Calculated properties

Formula & Symmetry & Case & expt. & Method & Remark & Result \\
\hline
tetragonal CoPt2Pd2 & I4/mmm & - & - & PET-OMat-S (machine-learned potential) & - & bulk modulus 183 GPa \\
hexagonal TaNi7 & P-6m2 & Vac(Ni)^× defect (site 2 of 3), Ta-rich limit, 24-atom supercell & - & HSE06 & doubtful: it includes the strain energy of another functional's geometry & defect formation energy 1.4 eV \\
monoclinic ZnMoO4 & C2/m & N(O) defect (site 3 of 5), substitution level 1/16 & undoped ZnMoO4 (wolframite, P2/c): band gap 3.22 eV & HSE06 & - & calculated widest gap near the Fermi level 2.794 eV; calculated gap between filled and empty levels 2.794 eV; net spin moment of the cell 1 μB; largest spin moment on one atom 0.697 μB \\
monoclinic Tl2Te3 & C2/m & Se(Te) defect (4-fold site), substitution level 1/18 & - & MACE-MPA-0 (machine-learned potential) & - & substitution energy 0.3 eV \\
LiSr2AgO4 & P4/mmm & - & - & PBE0 & - & calculated widest gap near the Fermi level 2.942 eV; calculated gap between filled and empty levels 2.942 eV \\
monoclinic PtGeSb & P2_1/c & (001) surface, t_film = 5.8 Å & - & HSE06 & doubtful & work function 4.4 eV \\
Ag2CuSnSe4 & I-4 & neutral Ag interstitial, 32-atom cell, from the pure elements & - & LDA & doubtful: it includes the strain energy of another functional's geometry & defect formation energy 0.1 eV \\
rhombohedral Bi3InO6 & R-3 & Se(O) defect (4-fold site), substitution level 1/24 & - & GW (G0W0 from r2SCAN) & - & calculated widest gap near the Fermi level 2.865 eV; calculated gap between filled and empty levels 2.865 eV \\
rhombohedral Cs3K2LiBi2 & R-3m & - & - & PBEsol & - & energy of formation -0.4 eV per atom \\
monoclinic Au3InAl & P2_1/m & (010) surface, t_film = 6.4 Å & - & r2SCAN & - & work function 4.5 eV \\
monoclinic Nb4Ru & C2/m & - & - & PBEsol & - & volume 17 Å³ per atom \\
monoclinic Pd4Au2Cu5 & C2/m & (100) surface, t_film = 12.8 Å & - & PBEsol & - & surface energy 1.8 J/m² \\
monoclinic Au3Sn2Sb2 & C2/m & (110) surface, t_film = 12.1 Å & - & BLYP & - & density of states within about 0.2 eV of the Fermi level 0.473 states/eV per atom \\
hexagonal Mg3BN3 & P6_3/mmc & Se(Mg) defect (3-fold site), substitution level 1/24 & - & PBEsol & - & calculated widest gap near the Fermi level 0.477 eV; calculated gap between filled and empty levels 0.477 eV \\
1T-PdSe2 & P-3m1 & sheet, 4 layers & PdSe2 (puckered pentagonal layered, Pbca): work function 4.88 eV (film, 20 layers, Kelvin probe force microscopy) & rVV10 & - & work function 5.4 eV \\
Sn4Te3S & Cmc21 & - & - & r2SCAN+rVV10 & - & hole mass (harmonic mean over directions) 0.442 m_e; energy of mixing from SnS and SnTe in the Pnma structure 21.25 meV/atom \\
tetragonal ThOsSi3 & I4mm & Ge(Si) defect (5-fold site), with 6.67% germanium & - & PBEsol & - & density of states within about 0.4 eV of the Fermi level 0.386 states/eV per atom \\
tetragonal La4InSnGe4 & P4/m & - & - & MS2 & - & density of states within about 0.4 eV of the Fermi level 0.451 states/eV per atom \\
triclinic Ca4Pd3PtIn2 & P1 & - & - & HSE06 & - & volume 23 Å³ per atom \\
hexagonal Zr4SnC2Se & P-6m2 & (11-20) surface, t_film = 8.5 Å & - & HSE06 & - & density of states within about 0.2 eV of the Fermi level 0.377 states/eV per atom \\
tetragonal Au2GaSb & I-42d & (110) surface, t_film = 9.6 Å & - & rMS-RPBEl & doubtful: the cell's symmetry or starting geometry may have kept it from a lower structure & work function 4.5 eV \\
monoclinic Cd3Zn3S2Se4 & Pm & H(i)^× defect, 24-atom host supercell, chemical potentials taken from the elemental phases & - & PET-OMAD-S (machine-learned potential) & - & defect formation energy 1.3 eV \\
monoclinic Sn4PtS8Se2 & Cm & freestanding sheet, 1-layer-thick film & - & r2SCAN+D3(BJ) & - & cleavage energy 0.3 J/m² \\
orthorhombic LuFeO3 & - & (100) surface, t_film = 11.0 Å & bulk LuFeO3 (orthorhombic perovskite, Pnma): optical gap 2.06 eV (powder, UV-visible absorbance) & HSE12s & - & calculated band gap 3.4 eV \\